DFT results

PET-OMat-S (machine-learned potential) gives GeSi2 in P-3m1, #164 ((0001) plane strained biaxially by +3%) a volume per atom of 22.5 Å³/atom. HSE06 predicts that GeS2 in P41212 has a volume per atom of 24.4 Å³/atom. Experiment gives GeS2 (I-42d) a volume of 22.88 Å³/atom (diffraction). PBEsol predicts that Pb2CdSn2S5 in R-3m, #166 has a volume per atom of 23.7 Å³/atom. r²SCAN gives RbTaAs2 in I-42d a volume per atom of 35.6 Å³/atom. HSE06 gives Ag5Pd in R32, #155 a volume per atom of 17.2 Å³/atom. r²SCAN gives ZnAl2Se4 in P-42m, #111 a volume per atom of 23.9 Å³/atom. When ZnAl2Se4 (I-4) is measured, the volume is 23.58 Å³/atom (diffraction). LAK gives Al2PSb in R3m (+2.4% biaxial strain in the (0001) plane) a volume per atom of 26.4 Å³/atom. PET-MAD-S 1.6 (machine-learned potential) predicts that fluorite CdF2 in Fm-3m, #225 has a volume per atom of 13.0 Å³/atom. Measurements on CdF2 (Fm-3m) find a volume of 13.03 Å³/atom (diffraction).